At the rev-vdW-DF2 level, GeNb₃Ru₃Si₂Sn (Pm) shows a formation enthalpy of -0.23 eV/atom. At the PBE level, Mg₂O₆SiSn (R3) (+3% biaxial strain in the (0001) plane, other dimensions held) (remark: without LO-TO splitting) shows a highest phonon wavenumber at q = 0 (without LO–TO splitting) of 631 cm^-1. According to PET-OMat-S (machine-learned potential), CoFe₂Ni₄Pt (Pmmm) (+1.5% shear strain between [100] and [010]) has a total energy per atom referenced to zero strain of 1.061 meV per atom and a shearing stress of 1.938 GPa. At the PBE+D3(BJ) level, MoSTe (R3m) (at 2 GPa) shows a calculated bandgap of 0.25 eV. According to HSE06, SiSn (Imm2) has a calculated minimum direct band gap of 0.221 eV. According to PBE+U, O₉Pb₃Ti₂Zr (P4/mmm) has a lowest ω_opt(Γ) (< 0 if imaginary) of -166.1 cm^-1. According to LDA, CuO₄Y₂ (I4/mmm) (remark: doubtful: it includes the strain energy of another functional's geometry) has a formation enthalpy of -3.20 eV/atom. According to HSE06@PBE, orthorhombic MgSiN2 (Pna21) has a calculated minimum direct band gap of 5.946 eV. Experimentally, MgSiN2 (Pna21) has a smallest direct gap of 6.35 eV (film, optical transmittance). At the PBE level, YMn3Si2 (P6/mmm) shows a maximum site-projected spin moment of 1.930 μB. According to PBEsol, wurtzite AsGa (P6₃mc) has a θD from elastic constants of 331.4 K. Measurements on AsGa (cubic, F-43m) find a Debye temperature of 344 K. At the rigid-ion Morse (force field) level, CaO₃Zr (P3m1) (-2% biaxial strain in the (0001) plane) shows a total energy per atom referenced to zero strain of 13.00 meV per atom and a ⟨σ∥⟩ (tension positive) of -8.398 GPa. According to PBE, FeNiTi2O6 (R3) (-2% biaxial strain in the (0001) plane) has a calculated bandgap of 0.00 eV. At the PBE level, cubic SrTiO3 (Pm-3m) (at 2 GPa) (remark: doubtful) shows a reciprocal of the direction-averaged inverse hole effective mass of 1.112 m0. According to PBE, CO₄Si (R-3m) has a formation enthalpy of -1.64 eV/atom. According to rSCAN, BaHfO₆SrTi (P4/mmm) (remark: doubtful) has a reciprocal of the direction-averaged inverse hole effective mass of 1.438 m0. According to PBE, CaGe2 (R-3m) (on the lattice of CaSi2) has a density of states at the Fermi level of 0.156 states/eV per atom.